Computed values

When Ru2Nb3N5 [#166] (external pressure of 9 GPa) is calculated with GGA-PBE, the relative change in volume ΔV/V0 is -3.234 %.
When MnRu2Al [#139] (-3% biaxial (001) strain at constant perpendicular cell length) is calculated with r²SCAN+rVV10, the calculated energy band gap is 0.00 eV.
When TaGe [#119] (lattice fixed to that of GaGe) is calculated with GGA-PBEsol, the nearest-neighbor distance averaged over all atoms is 2.645 Å and the ⟨d⟩ from the Ta site to its 6 NNs is 2.692 Å.
When Rb2RuF6 [#164] is calculated with GGA-PBE, the formation energy per atom is -2.34 eV atom⁻¹.
When ordered SrTi0.5Hf0.5O3 [#225] is calculated with GGA-PBE (remark: doubtful: it includes the strain energy of another functional's geometry), the formation energy per atom is -3.28 eV atom⁻¹.
We ran GGA-PBE on BaPbTi2O6 [I4mm] (+1% biaxial strain in the (110) plane) and found that its cell length a is 5.507 Å, its c-axis lattice parameter is 9.380 Å, its mass per unit volume is 6.261 g/cm^3, its nearest-neighbor distance averaged over all atoms is 2.022 Å, its shortest Pb–X distance (X in the first shell) is 2.454 Å and its longest Pb–X distance (X = first-shell neighbor) is 2.484 Å.
We ran Tersoff (force field) on ordered Si0.5Ge0.5 [#160] ((0001) in-plane biaxial strain of +0.8%) and found that its volume per atom is 21.5 Å³ per atom.
We ran r2SCAN meta-GGA on Pb5Ge11 [#156] ((0001) in-plane biaxial strain of +3%) and found that its mean density of states in a window of roughly ±0.4 eV centred on EF is 0.156 states/eV per atom and its mean in-plane normal stress in the tension-positive convention is 2.893 GPa.
We ran GGA-PBE on Re4S2SeTe5 [Pm] and found that its mean density of states in a window of roughly ±0.4 eV centred on EF is 0.309 states/eV per atom.
When SrPbTi2O6 [#123] ((001) in-plane biaxial strain of +2%) is calculated with r2SCAN meta-GGA, the strain energy is 10.44 meV atom⁻¹ and the mean in-plane normal stress in the tension-positive convention is 6.679 GPa.
When InGa2AlSb4 [R3m] (-1% uniaxial strain along [11-20]) is calculated with GGA-PBEsol, the volume per atom is 30.1 Å³ per atom.
We ran GGA-PBEsol on Zn3SeTe2 [#119] (+2.4% strain applied along the [001] axis) (remark: doubtful) and found that its average electronic part of the relative permittivity is 8.717.
We ran optB88-vdW on boron nitride [#187] ((0001) in-plane biaxial strain of +1%) and found that its calculated min. direct gap is 4.261 eV. Experimentally, BN (hexagonal (layered), P63/mmc) has a smallest direct gap of 6.42 eV (film, 300 K, photocurrent excitation spectroscopy).
When melilite-type Sr2MgGe2O7 (-0.5% strain applied along the [001] axis) is calculated with GGA-PBE, the calculated energy band gap is 3.74 eV.
When ordered In0.25Ga0.75As0.75Sb0.25 [#38] is calculated with MACE-MPA-0 (machine-learned potential), the formation energy per atom is -0.26 eV atom⁻¹.
We ran GW (G0W0@PBE) on cubic SrTiO3 [Pm-3m] (+3% uniaxial strain along [111], other dimensions held) and found that its calculated energy band gap is 3.03 eV. When unstrained SrTiO3 (Pm-3m) is measured, the band gap is 3.2 eV (bulk).